NaLaZr<sub>2</sub>O<sub>6</sub> (I-42m), -3% (001) biaxial strain; DFT (PBE); V/N: 13.3 A^3/atom
Ni<sub>3</sub>Sn<sub>2</sub>Bi<sub>2</sub> (C2/m), +1.5% (001) biaxial strain; DFT-LDA; V/N: 18.7 A^3/atom
ordered MoS<sub>1.5</sub>Te<sub>0.5</sub> (P3m1), ε_[0001] = +1.5%, uniaxial; DFT-LDA; V/N: 18.8 A^3/atom
Ge<sub>2</sub>ZrTiO<sub>6</sub> (Pmm2); DFT (PBE); V/N: 13.5 A^3/atom
CoFe (R-3m), -0.75% uniaxial strain along [0001]; MEAM (force field); V/N: 11.5 A^3/atom [experiment: unstrained CoFe (Pm-3m): volume 11.66 Å³/atom (diffraction)]
B1 LaN; DFT (PBEsol); V/N: 18.1 A^3/atom [experiment: volume 18.50 Å³/atom (diffraction)]
AgCuIn (Imm2), at 3 GPa; DFT (PBEsol); V/N: 16.0 A^3/atom
L11 PtCu (R-3m), +1% (0001) biaxial strain; PET-MAD-S 1.6 (machine-learned potential); V/N: 13.8 A^3/atom
SnWO5 (Pm); DFT (PBEsol); V/N: 13.6 A^3/atom
hcp Pt (P6<sub>3</sub>/mmc); SevenNet-l3i5 (machine-learned potential); V/N: 15.8 A^3/atom [experiment: Pt (Fm-3m): volume 15.09 Å³/atom (diffraction)]
ilmenite-type MgGeO3 (R-3); DFT (PBEsol); V/N: 9.8 A^3/atom [experiment: volume 9.67 Å³/atom (diffraction)]
Li<sub>2</sub>FeNiO<sub>4</sub> (I-4m2); SevenNet-0 (machine-learned potential); V/N: 9.0 A^3/atom